Calculated properties

When ScGa2AlN4 in P3m1, #156 is calculated with GGA-PBE, the ΔHf is -0.94 eV per atom. We ran GGA-PBEsol on CaTiCd4Sb4 in P2/m, #10 (+2.4% axial strain in the [010] direction) and found that its volume per atom is 26.0 Å³ per atom. When WMoS4 in P-6m2, #187 is calculated with LDA, the calculated bandgap energy is 0.85 eV. Measurements on WMoS4 (alloy, P63/mmc) find a band gap of 1.4 eV (photoluminescence at ambient conditions). When rhombohedral perovskite potassium metaniobate (+1.6% biaxial strain in (0001), no Poisson relaxation) is calculated with GGA-PBE (remark: without LO-TO splitting), the highest optical phonon frequency at Γ is 592 cm-1. Measurements on unstrained KNbO3 (R3m) find a highest zone-centre phonon of 600 cm⁻¹ (A1(TO) frequency). When Nb (columbium) (under 2 GPa pressure) is calculated with GGA-PBE, the volume per atom is 17.8 Å³ per atom. Experimentally, Nb (Im-3m) at ambient pressure has a volume of 17.98 Å³/atom (diffraction). When FeCo3B2 in Fmm2 is calculated with SevenNet-l3i5 (machine-learned potential), the volume per atom is 8.8 Å³ per atom. We ran GGA-PBEsol on In2Al3As4Sb in R3m and found that its volume per atom is 26.2 Å³ per atom. We ran WC on ZnTe (zinc telluride) in R3m, #160 and found that its relative energy vs. the wurtzite polymorph is -3.61 meV atom⁻¹. When Hf2N2S in P63/mmc, #194 is calculated with SevenNet-l3i5 (machine-learned potential), the volume per atom is 14.3 Å³ per atom. We ran GGA-PBEsol on BaAg2S2 in P-3m1, #164 (biaxially strained by -1.5% in the (10-10) plane) and found that its volume per atom is 22.7 Å³ per atom. When unstrained BaAg2S2 (P-3m1) is measured, the volume is 23.97 Å³/atom (diffraction). When HfTiO4 (hafnium titanate) in P-421m, #113 (+1% axial strain in the [100] direction) is calculated with r²SCAN (remark: doubtful), the conduction-band effective mass is 3.37 mₑ. When a sheet of BiSbTe3 (isotropic in-plane strain of -1.5%) is calculated with GGA-PBEsol, the calculated bandgap energy is 0.86 eV.